Hf₄CN₃ in C2/m
functional: PET-OMat-S (machine-learned potential)
remark: without LO-TO splitting
top zone-centre optical mode: 617 cm-1

monoclinic NaOH in P2₁/m, O-site N (N_O), 1 out of 8
functional: PBEsol
remark: doubtful: the cell's symmetry or starting geometry may have kept it from a lower structure
cell length a: 3.363 Å
cell length b: 3.442 Å
c: 5.789 Å
average nearest-neighbor distance at the doped site: 1.041 Å
change in average atomic volume: 2.423 %

ordered Sc₀.₆Ga₀.₂Al₀.₁In₀.₁N in Amm2
functional: PET-OMat-S+D3(BJ) (machine-learned potential)
heat of formation: -1.36 eV per atom

FePI in Pmn2₁, neutral Fe-site vacancy (V_Fe), 24 atoms per supercell, pure elements as reference
functional: MACE-MPA-0 (machine-learned potential)
remark: doubtful: it relaxed to a cell whose proportions differ from the given one's by over 8%
formation enthalpy: 0.39 eV

WMo3 in R-3m, (0001) surface, 3.6 Å film
functional: rSCAN
DOS within ~0.2 eV of EF: 1.375 states/eV per atom

PbSnSeTe in R3m
functional: r2SCAN
calculated bandgap: 0.38 eV

fluorite-type CoSi₂(111) surface in Fm-3m, 9.2 Å thick
functional: PBE
DOS within ~0.2 eV of EF: 0.704 states/eV per atom

Fe2PtPd in Pmmm
functional: PBEsol
vL (polycrystal): 5.174 km s⁻¹
shear sound speed (polycrystalline): 2.779 km s⁻¹
elastic-constant Debye temperature TD: 389.6 K

FeB-type TiSi, neutral interstitial O atom (Oᵢ), periodic cell with 32 atoms
functional: PBEsol
DOS within ~0.4 eV of EF: 0.452 states/eV per atom

InTe in P6₃/mmc, nanosheet, N = 2 layers
functional: PW91
CBM depth below vacuum: 4.14 eV

WMoS4 in P-6m2
functional: rev-vdW-DF2
calculated maximum gap around the Fermi energy: 0.884 eV
calculated HOMO-LUMO energy gap ΔEHL: 0.884 eV
observed: WMoS4 (alloy, P63/mmc): band gap = 1.4 eV (photoluminescence at ambient conditions)

AuPt, slab cut parallel to the (110) plane, ~8 Å thick, outermost Au replaced by Ti
functional: LDA
DOS within ~0.2 eV of EF: 0.863 states/eV per atom

TiTaCoAl₃(010) surface in Amm2, 7.3 Å thick
functional: PBEsol
DOS within ~0.2 eV of EF: 0.884 states/eV per atom

Ti₄C₃N in R-3m, neutral C-site vacancy (V_C) (site 2 of 2), periodic cell with 32 atoms
functional: PBE
DOS within ~0.4 eV of EF: 0.278 states/eV per atom

zincblende CdTe, Cd-site In (In_Cd), 1 out of 16
functional: SevenNet-l3i5 (machine-learned potential)
ΔE_sub: 0.26 eV

ordered Ga₀.₅Al₀.₅(10-10) surface in R-3m, 8.3 Å thick
functional: RPBE
vacuum work function: 3.85 eV